Calculations on Sn2GeSi (space group Pmm2) with PET-OMat-S (machine-learned potential) yield a polycrystalline shear modulus in the Voigt-Reuss-Hill approximation of 28.53 GPa and a modulus of elasticity (Hill average) of 71.48 GPa.

With GFN1-xTB (tight binding), we obtain for wurtzite InN (space group P63mc) a polycrystalline shear modulus in the Voigt-Reuss-Hill approximation of 28.58 GPa, a modulus of elasticity (Hill average) of 76.27 GPa, a C11 of 118.8 GPa, a C12 of 56.95 GPa, a C13 of 52.33 GPa and a C33 of 131.0 GPa. As measured, it has a C12 of 104 GPa (298 K). As measured, InN (P63mc) has a C11 of 225 GPa (film, grazing-incidence inelastic x-ray scattering), a C13 of 108 GPa (film, grazing-incidence inelastic x-ray scattering) and a C33 of 265 GPa (film, grazing-incidence inelastic x-ray scattering).

Calculations on platinum nickel germanide (Pt2NiGe2) (space group Amm2) with MACE-MPA-0 (machine-learned potential) yield a polycrystalline shear modulus in the Voigt-Reuss-Hill approximation of 49.49 GPa, a modulus of elasticity (Hill average) of 134.1 GPa, a polycrystalline Poisson's ratio ν (Hill average) of 0.355, a vL (polycrystal) of 4.152 km/s, a polycrystalline shear wave velocity of 1.968 km/s and a Debye temperature from elastic constants of 264.7 K.

Calculations on NaLaOS (space group P4/nmm) with MACE-MPA-0 (machine-learned potential) yield a polycrystalline shear modulus in the Voigt-Reuss-Hill approximation of 30.19 GPa, a modulus of elasticity (Hill average) of 77.62 GPa, a C11 of 116.4 GPa, a C12 of 31.63 GPa, a C13 of 36.83 GPa and a C33 of 100.1 GPa.

Calculations on indium aluminum arsenide (In2AlAs3) (space group C222_1) with PET-OMAD-S+D3(BJ) (machine-learned potential) yield a polycrystalline shear modulus in the Voigt-Reuss-Hill approximation of 26.98 GPa, a modulus of elasticity (Hill average) of 70.74 GPa, a highest Γ-point phonon frequency of the simulation cell of 353.8 cm^-1 and a total energy with respect to the I-4m2-ordered phase of -7.776 meV per atom.

With EAM (force field), we obtain for the Fe-Co-Pd compound FeCoPd (space group Pmm2) a polycrystalline shear modulus in the Voigt-Reuss-Hill approximation of 50.39 GPa and a modulus of elasticity (Hill average) of 137.6 GPa.

With DFT (PBE), we obtain for magnesium zinc oxide (Mg3ZnO4) (space group Cmmm) a polycrystalline shear modulus in the Voigt-Reuss-Hill approximation of 98.75 GPa, a modulus of elasticity (Hill average) of 244.5 GPa, a total-energy difference E − E_P3m1 of -31.75 meV per atom, a polycrystalline Poisson's ratio ν (Hill average) of 0.238 and a vL (polycrystal) of 8.159 km/s.

Calculations on zincblende aluminum monophosphide with RPBE yield a polycrystalline shear modulus in the Voigt-Reuss-Hill approximation of 47.21 GPa, a modulus of elasticity (Hill average) of 118.1 GPa, a C11 of 122.6 GPa, a C12 of 57.44 GPa and a C44 of 60.55 GPa.

With MACE-MPA-0 (machine-learned potential), we obtain for scandium gallium aluminum oxide (Sc2GaAlO6) (space group Cm) a polycrystalline shear modulus in the Voigt-Reuss-Hill approximation of 70.29 GPa and a modulus of elasticity (Hill average) of 177.0 GPa.

With PET-OMAD-S+D3(BJ) (machine-learned potential), we obtain for beryllium dichloride (BeCl2) (space group P-3m1) a polycrystalline shear modulus in the Voigt-Reuss-Hill approximation of 16.03 GPa, a modulus of elasticity (Hill average) of 41.48 GPa, a total-energy difference E − E_Ibam of 178.8 meV per atom and a polycrystalline Poisson's ratio ν (Hill average) of 0.294.

With GFN1-xTB (tight binding), we obtain for B2NP (space group P-6m2) (remark: doubtful: it relaxed to a cell whose proportions differ from the given one's by over 8%) a polycrystalline shear modulus in the Voigt-Reuss-Hill approximation of 18.12 GPa, a modulus of elasticity (Hill average) of 51.48 GPa, a C11 of 402.6 GPa, a C12 of 392.1 GPa, a C13 of 12.01 GPa and a C33 of 30.64 GPa.

Calculations on Hg5Se2Te3 (space group Cm) with Stillinger-Weber (force field) yield a polycrystalline shear modulus in the Voigt-Reuss-Hill approximation of 15.70 GPa and a modulus of elasticity (Hill average) of 42.25 GPa.

With rev-vdW-DF2, we obtain for phosphorus(III) iodide (PI3) (space group P6_3) a polycrystalline shear modulus in the Voigt-Reuss-Hill approximation of 6.81 GPa, a modulus of elasticity (Hill average) of 16.46 GPa, a C11 of 21.04 GPa, a C12 of 4.95 GPa and a C13 of 4.97 GPa.

With MACE-MPA-0+D3(BJ) (machine-learned potential), we obtain for SnSiO4 (space group P-3m1) a polycrystalline shear modulus in the Voigt-Reuss-Hill approximation of 11.49 GPa, a modulus of elasticity (Hill average) of 33.09 GPa, a C11 of 116.3 GPa, a C12 of 65.14 GPa, a C13 of 72.25 GPa and a C33 of 213.0 GPa.

Calculations on yttrium scandium indium nitride (Y2Sc2InN5) (space group Cm) with PET-OMat-S (machine-learned potential) yield a polycrystalline shear modulus in the Voigt-Reuss-Hill approximation of 105.8 GPa, a modulus of elasticity (Hill average) of 261.2 GPa, a polycrystalline Poisson's ratio ν (Hill average) of 0.234, a vL (polycrystal) of 7.306 km/s, a polycrystalline shear wave velocity of 4.308 km/s and a Debye temperature from elastic constants of 601.7 K.

With PBE+D3(BJ), we obtain for CuAu-ordered Ga2AsSb (space group P-4m2) (using the Ga2PSb cell parameters) a polycrystalline shear modulus in the Voigt-Reuss-Hill approximation of 37.42 GPa, a modulus of elasticity (Hill average) of 96.26 GPa, a C11 of 133.1 GPa, a C12 of 34.80 GPa, a C13 of 57.83 GPa and a C33 of 108.4 GPa.